With r2SCAN+D3(BJ), we obtain for Bi substituting for Se (site 6 of 6) in InSe3 (P1) (8.33% Bi) (remark: doubtful: the cells may differ in a second way, such as a distortion that only some of them made, so their differences needn't come from the stated change) an a-axis lattice constant of 4.037 Å, a lattice parameter b of 7.159 Å, a unit-cell parameter c of 8.964 Å, an average distance from the dopant site to its 2 nearest neighbors of 2.713 Å and a ΔV/V (per-atom volumes) of 1.380 %.

With HISS, we obtain for a zinc-on-palladium substitution (Zn_Pd) in PdCu2Sn2 (P-6m2) (on 1 of 6 sublattice sites) an electronic density of states near the Fermi level (within about 0.4 eV) of 0.261 states/eV per atom.

Calculations on Co2FeAl (Fm-3m) with HSE06 hybrid DFT yield an electronic density of states near the Fermi level (within about 0.4 eV) of 0.334 states/eV per atom, an electron spin polarization in an energy window around E_F of -23.07 % and a maximum local spin moment of 3.154 Bohr magnetons. Experimentally, CoFe0.5Al0.5 (Pm-3m) has an ordered moment of 2.68 μB (film, 10 nm, for Fe, 300 K, XMCD sum rules).

Calculations on a sodium-on-tungsten substitution (Na_W) in epsilon-W2C (on 1 of 18 sublattice sites) with N12 yield a substitutional energy of 2.47 eV.

Calculations on Fe4RuCoAl6 (Cmmm) with r2SCAN meta-GGA yield an electronic density of states near the Fermi level (within about 0.4 eV) of 0.500 states/eV per atom, an electron spin polarization in an energy window around E_F of -34.20 %, a maximum local spin moment of 2.305 Bohr magnetons and a mixing energy relative to Fe5CoAl6 and Ru5CoAl6 in the Cmmm structure of -8.295 meV atom⁻¹.

Calculations on La3BiIn4O12 (Pm) with r2SCAN-L yield a hole effective mass m_h* harmonically averaged over directions of 2.776 m_e.

With GGA-PBEsol, we obtain for Zr3TiFe2As3 (Amm2) a volume per atom of 15.7 A^3/atom.

With PBE0, we obtain for a neutral aluminum antisite on the boron site (Al_B) in Ga2AlBAs4 (Cm) (48 atoms/cell) a computed widest gap in the density of states around E_F of 2.199 eV and a computed energy gap between occupied and unoccupied states of 2.199 eV.

Calculations on TiNb2WAl12 (Cmm2) with GGA-PBEsol yield an electronic density of states near the Fermi level (within about 0.4 eV) of 0.220 states/eV per atom.

With GGA-PBEsol, we obtain for the (110) surface of SnSeTe (C2/m) (7.6 Å film) an average nearest-neighbor distance of 2.706 Å, a slab thickness d between the centres of the outermost atoms of 6.387 Å and a shortest interatomic distance of 2.631 Å.

With r2SCAN meta-GGA, we obtain for a germanium-on-indium substitution (Ge_In) (site 2 of 3) in In3Ga4AlN8 (R3m) (on 1 of 9 sublattice sites) a computed energy gap between occupied and unoccupied states of 0.000 eV.

With optB88-vdW, we obtain for a (110) film of ScAuAg (about 7 Å thick, with Cu for the outermost Ag) an electronic density of states near the Fermi level (within about 0.2 eV) of 0.683 states/eV per atom.

Calculations on a (101) film of Sc2ZrGa2 (about 12 Å thick (on the ordered crystal's own axes)) with r2SCAN meta-GGA yield an electronic density of states near the Fermi level (within about 0.2 eV) of 1.011 states/eV per atom.

Calculations on a neutral vacancy on the molybdenum sublattice (V_Mo) (site 2 of 4) in TiMo7 (P2/m) (32-atom supercell, Mo-rich conditions) with HSE06 hybrid DFT (remark: doubtful: it includes the strain energy of another functional's geometry) yield an energy of formation of 4.24 eV.

With r2SCAN meta-GGA, we obtain for Zr3AlN (Cmcm) an a-axis lattice constant of 3.371 Å, a lattice parameter b of 11.54 Å and a unit-cell parameter c of 8.991 Å. Measurements on it find a = 3.369, b = 11.498, c = 8.982 Å (single crystal, single-crystal X-ray diffraction, on the paper's own axes).

Calculations on a neutral vacancy on the strontium sublattice (V_Sr) in SrTcO3 (Imma) (30 atoms/cell) with r2SCAN meta-GGA yield a mean radial shift ⟨Δr⟩ of the defect's first neighbours (negative if inward) of 0.035 Å and a maximum atomic displacement in the host lattice of 0.158 Å.

Calculations on the Hg3ZnSe4(100) surface (I-42m) (6.0 Å thick layer) with DFT-LDA yield an electron affinity χ of 4.52 eV.

Calculations on a gallium-on-silicon substitution (Ga_Si) in Co2HfSi2 (I4/mmm) (on 1 of 10 sublattice sites) with DFT-LDA yield an electronic density of states near the Fermi level (within about 0.4 eV) of 0.584 states/eV per atom.

With optB86b-vdW, we obtain for Zr6CoAs2 (P31m) an electronic density of states near the Fermi level (within about 0.4 eV) of 0.873 states/eV per atom.

Calculations on KHO (P21/c) with optB88-vdW (remark: doubtful: it includes the strain energy of another functional's geometry) yield a ΔE_f of -1.57 eV/atom. Measurements on KHO (orthorhombic) find a formation enthalpy of -425 kJ/mol.

Calculations on a neutral vacancy on the rhodium sublattice (V_Rh) in layered LiRhO2 (R-3m) (28 atoms/cell) with DFT-LDA yield a net magnetic moment of the simulation cell (spin only) of 3 Bohr magnetons and a maximum local spin moment of 0.242 Bohr magnetons.

With r2SCAN meta-GGA, we obtain for In3AlGa2N5As (Cm) a volume per atom of 14.9 A^3/atom.

Calculations on a film with its surfaces parallel to the (010) planes of MgCdHgS3 (~8 Å thick ({100} of the parent tetragonal lattice)) with HISS yield a computed lowest direct bandgap of 2.915 eV.

Calculations on Zr10AlSnSb4 (I422) with r2SCAN meta-GGA yield an electronic density of states near the Fermi level (within about 0.4 eV) of 0.680 states/eV per atom.